Computed values

Heusler MgPd$_2$In was studied in HISS, where its calculated band gap equals 0.00 eV.
Hf4ZrS9Te [P3m1] (+3% uniaxial strain along [11-20], other dimensions held) was studied in r²SCAN+D3(BJ), where its calculated band gap equals 0.00 eV.
Within PET-OMat-S (machine-learned potential), AlAs (aluminum arsenide) [P4$_2$/mnm, #136] (-3.6% uniaxial strain along [110], other dimensions held) is found to have an energy relative to the unstrained cell of 9.458 meV/atom and a uniaxial stress, positive in tension of -3.365 GPa.
Rh$_3$Sn [I4/mmm, #139] was studied in hybrid DFT (HSE06), where its calculated band gap equals 0.00 eV.
Au$_2$In$_2$SnSb [P$\bar{4}$m2, #115] was studied in MACE-MPA-0 (machine-learned potential), where its elastic constant C44 equals 3.65 GPa, its Poisson's ratio (Hill average) equals 0.432, its longitudinal speed of sound in a polycrystal equals 2.780 km/s, its transverse speed of sound in a polycrystal equals 0.961 km/s and its elastic Debye temperature equals 110.1 K.
Within optB86b-vdW, CaPd$_2$P$_4$ [I4/mmm, #139] is found to have a formation energy of -0.55 eV/atom.
Within DFT (r2SCAN), vacancy-ordered double perovskite Rb$_2$WCl$_6$ [Fm$\bar{3}$m, #225] is found to have a density of 3.823 g/cm³, a mean distance to the nearest neighbour of 2.629 Å, a lattice constant a of 9.953 Å and a mean distance from the W site to its 6 nearest neighbours of 2.374 Å. In the lab, Rb2WCl6 (Fm-3m) shows a = 10.02 Å (synchrotron powder X-ray diffraction).
Within PET-OMat-S (machine-learned potential), BaY [P$\bar{6}$m2, #187] is found to have a formation energy of 0.28 eV/atom.